{"compound": "TlBiMo2O8", "space_group": "Pccm, #49", "method": "DFT (r2SCAN)", "computed E_g (direct) [eV]": 2.57}
{"compound": "Li2CuAlAs2", "space_group": "Ibam, #72", "method": "r2SCAN+rVV10", "magnetic moment per atom [μB/atom]": 0.00}
{"compound": "LiMg3Pt2", "space_group": "Pn-3m, #224", "method": "r2SCAN+rVV10, from the optical spectrum", "Drude plasma frequency [eV]": 4.47}
{"compound": "Lu3IrSiTe2", "space_group": "R3m", "method": "DFT (r2SCAN)", "spin polarization of the current (negative for minority spin) [%]": 0.0, "smallest principal plasma frequency [eV]": 1.16, "ω_p (maximum over directions) [eV]": 3.38, "ρλ [10⁻¹⁶ Ω m²]": 27.8, "product of bulk resistivity and mean free path along the most favourable axis [10⁻¹⁶ Ω m²]": 19.6, "resistivity scaling figure of merit ρ_0 × λ (worst axis) [10⁻¹⁶ Ω m²]": 161.3}
{"compound": "ScSbF6", "space_group": "R-3, #148", "method": "DFT (r2SCAN)", "cell volume per atom [A^3/atom]": 16.9}
{"compound": "PbBiTe", "space_group": "P3m1, #156", "system": "compare: mixture", "method": "LDA against the same mixture", "ΔE_LDA vs. competing-phase mixture [meV per atom]": 244}
{"compound": "Sb3AsO6", "space_group": "P-1, #2", "method": "hybrid DFT (HSE06)", "computed E_g (direct) [eV]": 4.07}
{"compound": "CsPb2ClF4", "space_group": "P4mm", "method": "r2SCAN+rVV10", "cell volume per atom [A^3/atom]": 21.4}
{"compound": "ZrGeO4", "space_group": "I41/a", "system": "temperature: 600", "method": "Boltzmann equation in PET-MAD (on a structure that the potential relaxed and DFT didn't)", "average lattice thermal conductivity at 600 K from the Boltzmann transport equation with a machine-learned potential [W/mK]": 6.70, "lattice thermal conductivity along the most conductive direction at 600 K from the Boltzmann transport equation with a machine-learned potential [W/mK]": 7.70, "lowest directional lattice thermal conductivity at 600 K from the Boltzmann transport equation with a machine-learning interatomic potential [W/mK]": 4.70, "max-to-min anisotropy ratio of the phonon thermal conductivity at 600 K from BTE calculations with a machine-learned force field": 1.64, "directionally averaged lattice thermal conductivity κ_L of the isotopically pure crystal at 600 K from the phonon BTE with an ML potential [W/mK]": 6.70, "MLIP-BTE average phonon linewidth normalized by frequency at 600 K [%]": 2.5}
{"compound": "YIrP", "space_group": "P63/mmc", "method": "isotropic Eliashberg theory in PBEsol", "isotropic Eliashberg T_c [K]": 7.1}
{"compound": "Li2AgH2", "space_group": "I4/mmm, #139", "method": "DFT (r2SCAN)", "magnetic moment per atom [μB/atom]": 0.00}
{"compound": "sodium hexafluoroarsenate", "space_group": "P312, #149", "method": "DFT (r2SCAN)", "high-frequency dielectric constant": 1.86, "lowest zone-center optical phonon frequency [cm^-1]": 71, "highest Γ-point phonon frequency including LO–TO splitting [cm^-1]": 746}
{"compound": "NbSeBr", "space_group": "R3m, #160", "method": "r2SCAN+rVV10", "magnetic moment per atom [μB/atom]": 0.00}
{"compound": "PdAsS", "space_group": "P2_13, #198", "method": "DFT (r2SCAN)", "cell volume per atom [A^3/atom]": 17.9, "experiment": "volume = 17.56 Å³/atom (diffraction)"}
{"compound": "Ba2Nb2O7", "space_group": "Cmc2_1, #36", "method": "DFT (r2SCAN)", "cell volume per atom [A^3/atom]": 15.0}
{"compound": "orthorhombic calcium zirconate", "method": "DFT (r2SCAN)", "ε_s": 37.5, "experiment": "static permittivity = 30 (orthorhombic perovskite)"}
{"compound": "orthorhombic TaNi3", "method": "DFT (r2SCAN)", "cell volume per atom [A^3/atom]": 12.0, "experiment": "volume = 12.22 Å³/atom (diffraction)"}
{"compound": "CaAlSnH", "space_group": "P3m1, #156", "method": "r2SCAN+rVV10, averaged at 300 K", "average effective mass of holes [mₑ]": 0.23}
{"compound": "CsNO3", "space_group": "Pmmn", "method": "r2SCAN+rVV10", "calculated density [g/cm3]": 3.87, "energy above the convex hull of competing phases [meV per atom]": -148, "cohesive energy [eV/atom]": 3.96, "experiment": "CsNO3 (hexagonal, P31): density = 3.687 g/cm³"}
{"compound": "copper(III) fluoride", "space_group": "R-3c, #167", "method": "DFT (LDA)", "magnetic moment per atom [μB/atom]": 0.00}
{"compound": "Pd3BeH", "space_group": "P4/mmm", "method": "DFT (r2SCAN)", "cell volume per atom [A^3/atom]": 10.9}
{"compound": "Li2LaAl4", "space_group": "R-3m, #166", "method": "phonons alone in r2SCAN, at 300 K", "electron mean free path λ at room temperature (r2SCAN) [nm]": 8.1}
{"compound": "magnesium oxide", "space_group": "Fm-3m, #225", "method": "hybrid DFT (HSE06)", "E_form [eV/atom]": -2.80, "experiment": "formation enthalpy = -601.7 kJ/mol (periclase, 298 K, coarse crystals)"}
{"compound": "SrPd2Zn3", "space_group": "P6/mmm, #191", "method": "DFT (r2SCAN)", "E_form [eV/atom]": -0.56}